Computed values

Ta2VN3 in P-6, -2.25% biaxial strain in the (0001) plane by DFT-PBE => volume 10.4 Å³ per atom
SnSi5C6 in R3, -0.75% uniaxial strain along [1-100] by PET-OMat-S (machine-learned potential) => volume 11.3 Å³ per atom
MoSTe in P6<sub>3</sub>mc, no. 186 by DFT (LDA) => volume 20.1 Å³ per atom
VGaS<sub>4</sub> in Cmcm, no. 63, (001) biaxial strain, ε = +0.8% by DFT-PBEsol => volume 20.5 Å³ per atom
In2GaAlP4 in P3m1, trigonal by DFT-PBE => volume 23.6 Å³ per atom
TiZrSr<sub>2</sub>O<sub>6</sub> in P4/mmm, no. 123, pressurized to 3 GPa by DFT-PBE => volume 13.2 Å³ per atom
AlInAsSb in Pm, no. 6 by DFT-PBEsol => volume 28.6 Å³ per atom
Ru<sub>6</sub>WTa in P4/mmm, no. 123 by DFT-PBEsol => volume 14.1 Å³ per atom
Ho4CoAl12 in Im-3m by DFT-PBE => volume 18.4 Å³ per atom
15R-SiC in R3m, +0.75% biaxial strain in the (0001) plane by PET-OMat-S (machine-learned potential) => volume 10.6 Å³ per atom [experiment: unstrained SiC (P3m1): volume 10.33 Å³/atom (diffraction)]
Ru<sub>2</sub>Sr<sub>3</sub>O<sub>5</sub>Br<sub>2</sub> in I4/mmm, no. 139, (001) biaxial strain, ε = +1.5% by DFT-PBEsol => volume 16.7 Å³ per atom
YSc<sub>2</sub>N<sub>3</sub> in I4/mmm, no. 139 by DFT-PBEsol => volume 12.3 Å³ per atom